SevenNet-0 (machine-learned potential) run on Nb2CN (space group Fd-3m) finished: mean atomic volume = 11 A^3/atom
DFT-PBEsol run on T1-phase sodium metaniobate, -4.5% (001) biaxial strain finished: mean atomic volume = 11 A^3/atom [experimental value: unstrained NaNbO3 (Pbcm): volume = 11.92 Å³/atom (diffraction)]
DFT-PBE run on monoclinic As₃ClI₂Sn₆ (space group C2/m) finished: mean atomic volume = 31 A^3/atom
PET-OMat-S (machine-learned potential) run on orthorhombic GeO₆Si₂ (space group C222), under uniaxial strain of +0.8% in the [100] direction finished: mean atomic volume = 15 A^3/atom
DFT-PBE run on trigonal C₃NbTaW (space group P3m1), -1.5% (0001) biaxial strain finished: mean atomic volume = 11 A^3/atom
MACE-MPA-0 (machine-learned potential) run on Sn2ZrTiO6 (space group P4mm) (remark: doubtful: it relaxed to a cell whose proportions differ from the given one's by over 8%) finished: mean atomic volume = 15 A^3/atom
PET-OMAD-S (machine-learned potential) run on orthorhombic O₅TiW (space group Amm2), -1.2% (010) biaxial strain finished: mean atomic volume = 13 A^3/atom
SevenNet-0 (machine-learned potential) run on ZnSnN2 (space group R3m), at 3 GPa finished: mean atomic volume = 14 A^3/atom
SevenNet-0 (machine-learned potential) run on orthorhombic ditantalum pentoxide (space group Pmmn) finished: mean atomic volume = 14 A^3/atom [experimental value: Ta2O5 (Pmmm): volume = 12.73 Å³/atom (diffraction)]
WC run on rhombohedral BrClCsLi (space group R3m), P = 1 GPa finished: mean atomic volume = 28 A^3/atom
PET-OMat-S (machine-learned potential) run on cubic Nd₂O₇V₂ (space group Fd-3m), -1.5% (001) biaxial strain finished: mean atomic volume = 12 A^3/atom
PET-MAD-S 1.6 (machine-learned potential) run on trigonal yttrium(III) fluoride (space group P-3m1), P = 12 GPa finished: mean atomic volume = 13 A^3/atom [experimental value: YF3 (Pnma) at ambient pressure: volume = 11.96 Å³/atom (diffraction)]
MACE-MPA-0+D3(BJ) (machine-learned potential) run on trigonal CdMgS₃Zn (space group P3m1) finished: mean atomic volume = 22 A^3/atom
PET-OMat-S (machine-learned potential) run on rock-salt lead monosulfide, P = 4 GPa finished: mean atomic volume = 25 A^3/atom [experimental value: PbS (Fm-3m) at ambient pressure: volume = 26.15 Å³/atom (diffraction)]
PBEsol+D3 run on monoclinic CdCl₄Mg (space group P2/m) finished: mean atomic volume = 23 A^3/atom
MACE-MPA-0 (machine-learned potential) run on trigonal Al₂LuO₆Y (space group P-3m1), -2.4% (0001) biaxial strain finished: mean atomic volume = 11 A^3/atom
DFT-PBEsol run on ZrGe2SiO8 (space group P3m1) finished: mean atomic volume = 22 A^3/atom
DFT-PBEsol run on orthorhombic Mg₂SSn₂Te₃ (space group Pmmm), +1.5% (001) biaxial strain finished: mean atomic volume = 27 A^3/atom
DFT (LDA) run on Ge2SSe (space group Pm), +3% biaxial strain in the (001) plane finished: mean atomic volume = 21 A^3/atom
SCAN run on wurtzite MgO (space group P63mc), at 4.5 GPa finished: mean atomic volume = 11 A^3/atom [experimental value: MgO (Fm-3m) at ambient pressure: volume = 9.44 Å³/atom (diffraction)]
GFN1-xTB (tight binding) run on orthorhombic Mo₂ReS₈W (space group Pmm2) (remark: doubtful: it relaxed to a cell whose proportions differ from the given one's by over 8%) finished: mean atomic volume = 17 A^3/atom
DFT-PBEsol run on face-centered cubic nickel finished: mean atomic volume = 10 A^3/atom [experimental value: volume = 10.94 Å³/atom (diffraction)]
AM05 run on orthorhombic FeNi₂Sn₃ (space group Cmmm) finished: mean atomic volume = 17 A^3/atom
rev-vdW-DF2 run on ZrHfCl6 (space group P-31m) finished: mean atomic volume = 26 A^3/atom